Calculated properties

Calculations on Ag5CuSn2 [Pmm2] with SCAN yield a density of states within about 0.2 eV of the Fermi level of 0.251 states/eV per atom.
Calculations on TiYO3 [P3m1] with AM05 yield a density of states within about 0.2 eV of the Fermi level of 0.468 states/eV per atom, a spin polarisation near the Fermi level of 77.67 % and a largest spin moment on one atom of 0.658 μB. Measurements on TiYO3 (Pnma) find an ordered moment of 0.753 μB (for Ti, 2 K, neutron powder diffraction).
With optB88-vdW, we obtain for palladium disulfide [P-3m1] (under 3 GPa) a density of states within about 0.2 eV of the Fermi level of 0.330 states/eV per atom.
With PBEsol+SOC, we obtain for NbMo2 [P-3m1] a density of states within about 0.2 eV of the Fermi level of 0.545 states/eV per atom.
Calculations on hcp ruthenium metal (-1% (0001) biaxial strain) with DFT (PBEsol) yield a density of states within about 0.2 eV of the Fermi level of 0.779 states/eV per atom, a mean Fermi velocity of 6.713 10⁵ m/s, an energy relative to the unstrained cell of 6.560 meV/atom and a mean in-plane stress, positive in tension of -7.741 GPa.
Calculations on Nb2Cu [P4/mmm] with revPBE yield a density of states within about 0.2 eV of the Fermi level of 0.716 states/eV per atom and a mean Fermi velocity of 4.365 10⁵ m/s.
With DFT (PBEsol), we obtain for Pb2FeNbO6 [P4/mmm] (+1.5% biaxial strain in the (100) plane) a density of states within about 0.2 eV of the Fermi level of 0.310 states/eV per atom, a spin polarisation near the Fermi level of -45.39 %, a largest spin moment on one atom of 3.167 μB, an energy relative to the unstrained cell of 3.663 meV/atom and a mean in-plane stress, positive in tension of 3.417 GPa. In experiments on unstrained PbFe0.5Nb0.5O3 (alloy, rhombohedral perovskite, R3), the ordered moment is 2.55 μB (polycrystal, for Fe, 4.2 K, neutron diffraction).
With rev-vdW-DF2, we obtain for AuInSi [I4mm] (cell parameters taken from CuInSi) a density of states within about 0.2 eV of the Fermi level of 0.376 states/eV per atom and a mean Fermi velocity of 11.13 10⁵ m/s.
Calculations on InGaAs2 [R-3m] with DFT (PBE) yield a density of states within about 0.2 eV of the Fermi level of 0.578 states/eV per atom and a mean Fermi velocity of 7.520 10⁵ m/s.
Calculations on IrCo2Al [Immm] (under uniaxial strain of -1.5% in the [100] direction) with DFT (LDA) (remark: doubtful: the average over energy may be far from the value at the Fermi level itself, and can even change the other way) yield a density of states within about 0.2 eV of the Fermi level of 1.092 states/eV per atom.
Calculations on face-centered cubic metallic rhodium with vdW-DF-cx yield a density of states within about 0.2 eV of the Fermi level of 1.276 states/eV per atom, a mean Fermi velocity of 6.194 10⁵ m/s, a shear modulus (Hill average) of 171.1 GPa, a Young's modulus (Hill average) of 429.7 GPa, an elastic constant C11 of 463.0 GPa and an elastic constant C12 of 208.0 GPa. Experiment gives it a shear modulus of 153 GPa, a Young's modulus of 379 GPa (fcc), a C11 of 413 GPa (single crystal) and a C12 of 193.5 GPa (single crystal, 300 K).
With optB88-vdW, we obtain for Hf2GeSiTe2 [P-4m2] (+2% (001) biaxial strain) (remark: doubtful) a density of states within about 0.2 eV of the Fermi level of 0.222 states/eV per atom.
With DFT (PBEsol), we obtain for Hf2Zn [I4/mmm] a density of states within about 0.2 eV of the Fermi level of 0.747 states/eV per atom and a mean Fermi velocity of 3.910 10⁵ m/s.
With DFT (PBE), we obtain for Fe2Ni3 [P-3m1] a density of states within about 0.2 eV of the Fermi level of 1.143 states/eV per atom, a spin polarisation near the Fermi level of -68.05 % and a largest spin moment on one atom of 2.548 μB.
With DFT (PBE), we obtain for PtSSe [C2/m] (-2.4% (001) biaxial strain) (remark: doubtful) a density of states within about 0.2 eV of the Fermi level of 0.164 states/eV per atom.
With DFT (PBEsol), we obtain for HfTiN2 [P4/mmm] (-1.5% biaxial strain in the (001) plane) a density of states within about 0.2 eV of the Fermi level of 0.388 states/eV per atom, a mean Fermi velocity of 7.537 10⁵ m/s, an energy relative to the unstrained cell of 10.75 meV/atom and a mean in-plane stress, positive in tension of -11.20 GPa.
With DFT (PBEsol), we obtain for Ru2Co3Ag5 [P-6m2] a density of states within about 0.2 eV of the Fermi level of 0.828 states/eV per atom, a spin polarisation near the Fermi level of -14.23 % and a largest spin moment on one atom of 1.480 μB.
Calculations on SbTe4 [P4/mcc] with optB88-vdW (remark: doubtful) yield a density of states within about 0.2 eV of the Fermi level of 0.475 states/eV per atom.
With DFT (PBEsol), we obtain for cubic Laves phase ScNi2 (+5.4% [110]/[001] shear strain) a density of states within about 0.2 eV of the Fermi level of 0.712 states/eV per atom, an energy relative to the unstrained cell of 10.29 meV/atom and a shear stress of 4.600 GPa.
Calculations on Ta3NbC4 [Cmmm] (+3% (001) biaxial strain) with SCAN yield a density of states within about 0.2 eV of the Fermi level of 0.327 states/eV per atom.
Calculations on CrAlB3 [Cm] (-2% (001) biaxial strain) with DFT (PBE) (remark: doubtful) yield a density of states within about 0.2 eV of the Fermi level of 0.169 states/eV per atom.
Calculations on L12-ordered Au3Cu (+1.5% (001) biaxial strain) with DFT (r2SCAN) yield a density of states within about 0.2 eV of the Fermi level of 0.238 states/eV per atom, a mean Fermi velocity of 9.840 10⁵ m/s, an energy relative to the unstrained cell of 2.864 meV/atom and a mean in-plane stress, positive in tension of 1.658 GPa.
Calculations on tetragonal diiron arsenide (+1.5% (001) biaxial strain) with DFT (PBEsol) yield a density of states within about 0.2 eV of the Fermi level of 0.899 states/eV per atom, a spin polarisation near the Fermi level of -70.11 % and a largest spin moment on one atom of 2.555 μB. In experiments on unstrained Fe2As (P4/nmm), the ordered moment is 2.05 μB (for Fe, 290 K, Fe II site).
With DFT (PBEsol), we obtain for Ba2MnVSb4 [I-4m2] (remark: not the ground state) a density of states within about 0.2 eV of the Fermi level of 0.745 states/eV per atom, a spin polarisation near the Fermi level of -15.67 % and a largest spin moment on one atom of 3.165 μB.